Formula	Symmetry	Method	Result	experiment
YKGeS₄	P2₁	HSEsol	calculated smallest direct band-gap energy Eg,dir 3.50 eV; ρ_calc 3.13 g/cm³; formation energy ΔEcp relative to the most competing phases -24 meV per atom	band gap 3.15 eV
NiNbZr	Pnma	r2SCAN	net magnetization 0.00 Bohr magnetons per atom	-
LuTmO₃	R32	r2SCAN	ρ_calc 9.48 g/cm³; formation energy ΔEcp relative to the most competing phases 45 meV per atom	-
VNi₃S₄	P4̄3m	r2SCAN	largest local moment 0.77 μ_B; magnetisation μ0M 0.24 T; Fermi-level spin polarization magnitude 73 %; lowest energy among non-FM spin configurations, referenced to FM 25 meV per magnetic atom	-
RbAu2IBr6	P1	HSE06	calculated electronic band gap 1.46 eV	-
SnNi₁₆Co₆Y₆	Fm3̄m	r2SCAN	enthalpy of formation -0.27 eV atom⁻¹	-
LiCrC₂O₆	R3̄	r2SCAN	calculated smallest direct band-gap energy Eg,dir 3.07 eV	-
Mg₃Ca₃N₄	Pm	r2SCAN+rVV10	enthalpy of formation -0.96 eV atom⁻¹	-